{"compound": "zinc-blende BP", "space_group": "F-43m", "system": "(110) surface, 20.8 Å film", "experiment": "bulk BP (F-43m): band gap = 2.1 eV", "method": "HSE06", "calculated VBM–CBM gap [eV]": 1.16}
{"compound": "Ti2ReRu(110)", "space_group": "Fm-3m", "system": "6.6 Å film", "method": "PBE", "calculated VBM–CBM gap [eV]": 0.00}
{"compound": "NiAl3(010)", "space_group": "P21/m", "system": "7.2 Å film", "experiment": "bulk NiAl3 (Pnma): band gap = 0 eV (metallic, no gap)", "method": "r2SCAN", "calculated VBM–CBM gap [eV]": 0.00}
{"compound": "CoNiGeSi3(11-20)", "space_group": "R3m", "system": "3.8 Å film", "method": "r2SCAN", "calculated VBM–CBM gap [eV]": 0.00}
{"compound": "L12 Cu3Au", "space_group": "Pm-3m", "system": "(111) surface, 4.3 Å film", "experiment": "bulk Cu3Au (Pm-3m): band gap = 0 eV (a metal, no gap)", "method": "WC", "calculated VBM–CBM gap [eV]": 0.00}
{"compound": "ordered SnSi1.5Ge0.5C2", "space_group": "P3m1", "method": "PBEsol", "calculated VBM–CBM gap [eV]": 0.00}
{"compound": "GaAl2P3(100)", "space_group": "Imm2", "system": "5.8 Å film", "method": "PBEsol", "calculated VBM–CBM gap [eV]": 0.37}
{"compound": "SnS2", "space_group": "Fd-3m", "system": "(001) surface, 5.3 Å film", "experiment": "bulk SnS2 (P-3m1): band gap = 2.14 eV (300 K, optical absorption)", "method": "PBE", "calculated VBM–CBM gap [eV]": 1.17}
{"compound": "ordered TlCl0.5I0.5", "space_group": "Amm2", "method": "HSE06@PBE", "calculated VBM–CBM gap [eV]": 2.05}
{"compound": "ordered MoTe1.5S0.5", "space_group": "Cm", "system": "nanosheet, 1 layer", "method": "rev-vdW-DF2", "calculated VBM–CBM gap [eV]": 1.10}
{"compound": "Pb3S2Se", "space_group": "P-3m1", "method": "LAK", "calculated VBM–CBM gap [eV]": 0.92}
{"compound": "Sn2PtS2Se4", "space_group": "Cm", "method": "HSE06@PBE", "calculated VBM–CBM gap [eV]": 0.71}